Calculated properties

Pd2Ni3 in C2/m, (100) facet, film 11.2 angstroms in thickness by LDA → vacuum work function 5.10 eV
cerium monotelluride (CeTe), film, in (001) orientation,, approximately 12 Å thick, with N on the outermost Te sites by PBEsol → magnetic moment 0.53 μB per atom
HfGe2 in Cmcm by PBE → density of states within about 0.2 eV of the Fermi energy 0.268 states/eV per atom
Al2SeS, 2D sheet by r2SCAN → VBM depth below vacuum 6.31 eV
WMoN2 in P3m1, (11-20) facet, film 4.4 angstroms in thickness by PET-MAD-S 1.6 (machine-learned potential) → E_surf 1.43 J m⁻²
MgNi4S8 in R-3m, Cu on the Ni site (Cu_Ni) (site 2 of 2), 1-in-8 replacement by SevenNet-l3i5 (machine-learned potential) → substitutional energy 0.45 eV
Nb2Mn in P-3m1, (0001) surface, 11.4 Å film by LDA (remark: doubtful) → density of states within about 0.2 eV of the Fermi energy 1.038 states/eV per atom
Ba2SrPt3Sb3 in R32, (10-10) facet, film 9.1 angstroms in thickness by PBEsol → vacuum work function 3.44 eV
In3Al3P3Sb2As in P31m, (10-10) facet, film 6.3 angstroms in thickness by LDA (remark: doubtful: it includes the strain energy of another functional's geometry) → E_surf 0.59 J m⁻²
beta-trisilicon tetranitride in P63/m, (0001) facet, film 7.3 angstroms in thickness by LDA → VBM depth below vacuum 6.20 eV
β-ZrSi in Cmcm by MACE-MPA-0 (machine-learned potential) → average volume per atom 17.6 Å^3/atom [observed: volume 17.49 Å³/atom (diffraction)]
NiCuAl2 in P4/mmm, (110) facet, film 8.2 angstroms in thickness by LDA → vacuum work function 4.86 eV
CdHgSe2 in P3m1, (11-20) facet, film 6.6 angstroms in thickness by r2SCAN+D4 → conduction band minimum below the vacuum level 4.32 eV
BaBiO2Cl in Cmcm by LDA → average volume per atom 20.4 Å^3/atom
titanium(II) selenide (TiSe) in Pnma, (100) facet, film 9.6 angstroms in thickness by PET-OMAD-S (machine-learned potential) → E_surf 1.46 J m⁻²
SnBiSbTe4 in R3m, neutral missing Sb atom (v_Sb), vs. pure elements, 28 atoms/cell by rev-vdW-DF2 → defect formation energy 1.48 eV
KMgAs in P63mc, (11-20) surface, 8.9 Å film by revTPSS (remark: doubtful: it includes the strain energy of another functional's geometry) → E_surf 0.29 J m⁻²
rocksalt indium mononitride, (001) facet, film 9.3 angstroms in thickness by PBEsol (remark: doubtful) → density of states within about 0.2 eV of the Fermi energy 0.066 states/eV per atom
CoNiGe2Si2 in R3m, (11-20) facet, film 7.8 angstroms in thickness by PBEsol → vacuum work function 4.92 eV
Hf3ZrC2N2 in Pm by PBEsol → lattice parameter along the a axis 5.593 Å, length of lattice vector b 3.231 Å, c lattice constant 5.594 Å
ZrTi2N3 in Immm by PBEsol → total density of states (TDOS) at E_F 0.425 states/eV per atom
wurtzite HgS in P63mc, (10-10) surface, 14.4 Å film by HSE06 → calculated minimum direct band gap 0.946 eV [observed: bulk HgS (hexagonal, P3121): band gap 2.0 eV (300 K)]
ScAlCTe in R3m, (11-20) facet, film 3.8 angstroms in thickness by PBEsol → mean nearest-neighbour (NN) spacing 2.203 Å, film thickness measured between the outermost atomic centers 2.818 Å, minimum interatomic distance 2.010 Å
Li2TaNbO6 in R3, neutral Li vacancy (site 2 of 2), 40-atom cell, from the pure elements by PBE (remark: doubtful: it includes the strain energy of another functional's geometry) → defect formation energy 5.09 eV